ordered Nb0.4Ta0.6 (C2/m, monoclinic) (on the lattice of Nb2Mo3) was studied in HSE (remark: without LO-TO splitting), where its highest zone-center phonon frequency equals 213 cm-1.
Within PET-OMAD-S (machine-learned potential), ordered Sn0.2Ge0.6Si0.2 (Imm2, orthorhombic) (remark: without LO-TO splitting) is found to have a highest zone-center phonon frequency of 441 cm-1.
BeZnGe2As4 (I-4, tetragonal) (+1% uniaxial strain along [110], other dimensions held) was studied in GGA-PBEsol (remark: without LO-TO splitting), where its highest zone-center phonon frequency equals 508 cm-1.
Within PET-OMat-S (machine-learned potential), ordered In0.5Al0.5Te (I4/mcm, tetragonal) (remark: without LO-TO splitting) is found to have a highest zone-center phonon frequency of 329 cm-1.
Within GGA-PBEsol, TiTaRu2 (Cmcm) (remark: without LO-TO splitting) is found to have a highest zone-center phonon frequency of 251 cm-1.
Within HSE06+D3(BJ), ordered AlI0.5Cl0.5Br2 (P1, triclinic) (remark: without LO-TO splitting) is found to have a highest zone-center phonon frequency of 392 cm-1.
Hf2N2O (I4/mmm, tetragonal) was studied in r²SCAN (remark: doubtful; without LO-TO splitting), where its highest zone-center phonon frequency equals 801 cm-1.
CsNaHgSe2 (I-4m2) was studied in GGA-PBEsol (remark: without LO-TO splitting), where its highest zone-center phonon frequency equals 228 cm-1.
Be3ZnS3Se (R3m, rhombohedral) was studied in r²SCAN (remark: without LO-TO splitting), where its highest zone-center phonon frequency equals 620 cm-1.
La2Pd2SiAs (P-6m2, hexagonal) was studied in PET-OMAD-S (machine-learned potential) (remark: without LO-TO splitting), where its highest zone-center phonon frequency equals 267 cm-1.
SrPt3Si2 (P6/mmm) (on the lattice of SrPt3Ga2) was studied in HSE (remark: without LO-TO splitting), where its highest zone-center phonon frequency equals 292 cm-1.
AgCuMgSnTe4 (I-4) was studied in MACE-MPA-0 (machine-learned potential) (remark: without LO-TO splitting), where its highest zone-center phonon frequency equals 225 cm-1.
MoAs2 (P-6m2, hexagonal) (on the lattice of CrAs2) was studied in GGA-PBEsol (remark: without LO-TO splitting), where its highest zone-center phonon frequency equals 392 cm-1.
Within GGA-PBEsol, Ca2Mg3Pd (R-3m, rhombohedral) (remark: without LO-TO splitting) is found to have a highest zone-center phonon frequency of 307 cm-1.
Within HSE, Ba2MgInZn2Ga4 (C222, orthorhombic) (-1.5% biaxial strain in the (001) plane) (remark: without LO-TO splitting) is found to have a highest zone-center phonon frequency of 240 cm-1.
ordered In0.25Al0.75Se (P63mc, hexagonal) (at 4.5 GPa) was studied in HSE06+D3(BJ) (remark: without LO-TO splitting), where its highest zone-center phonon frequency equals 500 cm-1.
Sc2SnN3 (Immm, orthorhombic) was studied in PET-OMAD-S (machine-learned potential) (remark: without LO-TO splitting), where its highest zone-center phonon frequency equals 504 cm-1.
SbTe5 (P2/m) (+3% biaxial strain in the (001) plane, other dimensions held) was studied in PET-OMAD-S (machine-learned potential) (remark: without LO-TO splitting), where its highest zone-center phonon frequency equals 127 cm-1.
Ti3Pt (P63/mmc, hexagonal) was studied in GGA-PBEsol (remark: without LO-TO splitting), where its highest zone-center phonon frequency equals 314 cm-1.
Within r2SCAN+D3(BJ), ordered InSbS1.5Se1.5 (R3m, rhombohedral) (+1% biaxial strain in the (0001) plane) (remark: without LO-TO splitting) is found to have a highest zone-center phonon frequency of 271 cm-1.
Within r²SCAN, ordered Mg0.5Zn0.5S0.75Se0.25 (Pm, monoclinic) (-1.6% uniaxial strain along [010]) (remark: without LO-TO splitting) is found to have a highest zone-center phonon frequency of 355 cm-1.
Within r²SCAN, NbW4Mo (C2/m, monoclinic) (remark: without LO-TO splitting) is found to have a highest zone-center phonon frequency of 272 cm-1.
Within r²SCAN, Sc3N2 (P-3m1, trigonal) (+1% biaxial strain in the (0001) plane) (remark: without LO-TO splitting) is found to have a highest zone-center phonon frequency of 530 cm-1.
KAlS2 (P-4m2, tetragonal) was studied in DFT-LDA (remark: without LO-TO splitting), where its highest zone-center phonon frequency equals 487 cm-1.
Within r²SCAN, CaCuPtSi2 (I-4m2, tetragonal) (+2.4% biaxial strain in the (001) plane) (remark: without LO-TO splitting) is found to have a highest zone-center phonon frequency of 394 cm-1.
NaBrF2 (P63/mmc, hexagonal) (at 8 GPa) was studied in HSE (remark: without LO-TO splitting), where its highest zone-center phonon frequency equals 585 cm-1.
Within r²SCAN, LiNbO3-type ZnGeO3 (remark: without LO-TO splitting) is found to have a highest zone-center phonon frequency of 751 cm-1.
Within SevenNet-0+D3(BJ) (machine-learned potential), ZnTe (P6422, hexagonal) (+1.2% biaxial strain in the (11-20) plane) (remark: without LO-TO splitting) is found to have a highest zone-center phonon frequency of 172 cm-1. Experimentally, unstrained ZnTe (zinc blende, F-43m) has a highest zone-centre phonon of 177 cm⁻¹ (single crystal, 300 K, off-resonance Raman).
Within HSE, ordered Mg0.25Zn0.75Te (P-4m2, tetragonal) (remark: without LO-TO splitting) is found to have a highest zone-center phonon frequency of 292 cm-1.
Within rVV10, ordered SnS1.5Te0.5 (P-3m1, trigonal) (+1% biaxial strain in the (0001) plane) (remark: without LO-TO splitting) is found to have a highest zone-center phonon frequency of 269 cm-1.
Within r²SCAN, Mg2Y3Sc (P4/mmm, tetragonal) (+1.5% uniaxial strain along [100]) (remark: without LO-TO splitting) is found to have a highest zone-center phonon frequency of 223 cm-1.
ordered Hf0.5Zr0.5Se1.5Te0.5 (P3m1, trigonal) (-2.25% uniaxial strain along [1-100], other dimensions held) was studied in HSE06+D3(BJ) (remark: without LO-TO splitting), where its highest zone-center phonon frequency equals 274 cm-1.